Measurements on CaO2 (I4/mmm) find a formation enthalpy of -157.5 kcal/mol. DFT-HSE06 gives CaO2 in C2/c an E_form of -1.99 eV/atom. As measured, AgSbO3 (Fd-3m) has an optical gap of 2.3 eV (at room temperature, by spectroscopic ellipsometry, on a polished pressed pellet). DFT-HSE06 gives cubic pyrochlore silver antimonate a calculated bandgap energy of 2.11 eV. Experiment gives CoP2 (P21/c) a band gap of 0.34 eV (powder, temperature dependence of resistivity). DFT-PBEsol predicts that cobalt diphosphide in P2₁/c, no. 14 has a calculated bandgap energy of 0.52 eV. DFT-r2SCAN gives boron phosphide in R3m, no. 160 a highest hole effective mass in any crystal direction of 0.62 m0, a separation ΔE between the top valence band and the next lower band at the hole band edge of 0.00 eV and a conduction-band complexity factor of 10.8. Measurements on SrO (Fm-3m) find a band gap of 5.8 eV. DFT-HSE06 gives strontium oxide in P6₃/mmc, no. 194 a calculated bandgap energy of 4.03 eV. r²SCAN+rVV10 predicts that GeOS in Cmc21 has a cell volume per atom of 18.9 Å3/atom. PBEsol, from the optical spectrum predicts that RuPtBe2 in Fm-3m (wavelength: 633, thickness: 10) has a plasma frequency of the Drude term of 7.79 eV. r²SCAN+rVV10 gives Na₃SbSe₃ in P2₁3, no. 198 a magnetization M of 0.00 μB/atom. r²SCAN+rVV10 predicts that TlPbI3 in Cmcm has a highest hole effective mass in any crystal direction of 1.00 m0, a separation ΔE between the top valence band and the next lower band at the hole band edge of 0.20 eV, a minimum CB to CB+1 separation ΔE_min around the CBM of 0.21 eV, a minimum splitting between the top two valence bands near the VBM of 0.11 eV and a limited conduction-band density-of-states mass of 0.50 m0. DFT-r2SCAN predicts that AcPdSi₃ in I4mm, no. 107 has a ρ(300 K) for 8 nm × 8 nm wire from r2SCAN of 24.6 μΩ·cm. DFT-HSE06 predicts that BaAgSb in P63/mmc has a calculated bandgap energy of 0.53 eV. r²SCAN+rVV10, for the best-conducting or the mean polarisation gives KTlCl in Cmcm a lowest plasmon energy (best-conducting or mean polarization) of 4.09 eV.